HSE06 gives CdSe (Fm-3m) (+3.6% shear strain between [110] and [001]) an E$_{strained}$ − E$_{unstrained}$ of 2.886 meV/atom and a τ of 1.112 GPa.
HSE06+D3(BJ) gives TiSTe (P3m1) (+3.6% biaxial strain in the (0001) plane) a calculated energy band gap of 0.25 eV.
SOGGA gives spinel MgTi$_2$O$_4$ (-1.2% biaxial strain in the (111) plane) a volume per atom of 10.5 Å³ per atom.
PBEsol+U+SOC predicts that GdSn$_3$ (P4/mmm) (-1.5% uniaxial strain along [110], other dimensions held) has a density of states N(E) averaged over approximately E$_F$ ± 0.4 eV of 0.473 states/eV per atom, a largest single-site spin moment (m$_{max}$) of 6.904 μB and a maximum absolute local orbital moment of 0.004 μB.
r2SCAN-L gives Ca$_5$Pb$_4$Al (P4/mmm) a calculated energy band gap of 0.00 eV.
r2SCAN gives Ga5N3O3 (Pmm2) (on the lattice of Al5N3O3) a conduction-band effective mass of 0.26 m_0.
HSE06 predicts that PdPtLiZn (I4/mmm) has a lowest zone-center optical phonon frequency (negative if imaginary) of 91.87 1/cm.
PBEsol gives CsPbI3 (Cmcm) (+0.8% biaxial strain in the (001) plane) a volume per atom of 44.8 Å³ per atom. Measurements on unstrained CsPbI3 (Pnma) find a volume of 44.51 Å³/atom (295 K, diffraction).
r2SCAN predicts that Sr6Ca6SnSi5 (P-6) (-1.5% biaxial strain in the (0001) plane) (remark: doubtful: the gap is so narrow that the bands may be crossed or inverted) has a calculated energy band gap of 0.10 eV.
HSE06 predicts that La$_2$Te$_2$HF (P-6m2) has a conduction-band effective mass of 0.29 m_0.
MACE-MPA-0 (machine-learned potential) gives Mg$_2$Ti$_2$Ir$_2$InAl (P-4m2) (+0.5% biaxial strain in the (001) plane) a volume per atom of 16.1 Å³ per atom.
r2SCAN gives YbCo$_2$Ga$_2$ (I4/mmm) (-3% biaxial strain in the (001) plane, other dimensions held) a calculated energy band gap of 0.00 eV.
r2SCAN+D3(BJ)+SOC gives CI$_3$F$_3$Si (C2/m) a hole eff. mass (directional harmonic avg.) of 1.944 m_0.
HSE06 predicts that CdB$_2$O$_4$ (I4/m) has a lattice parameter a of 6.053 Å, a cell parameter along the c axis of 4.049 Å, a mass density of 4.434 g/cc, an average nearest-neighbor distance of 1.584 Å, a minimum first-shell coordination distance d$_{min}$ of B of 1.477 Å and a distance from boron to the furthest atom in its first coordination sphere of 1.477 Å.
rev-vdW-DF2 gives NbTe$_2$ (Pa-3) a formation energy from the elements of -0.05 eV per atom.
HSEsol gives Sr$_2$CdZnO$_2$Te$_2$ (P3m1) (remark: without LO-TO splitting) a highest phonon wavenumber at q = 0 (without LO–TO splitting) of 582 1/cm.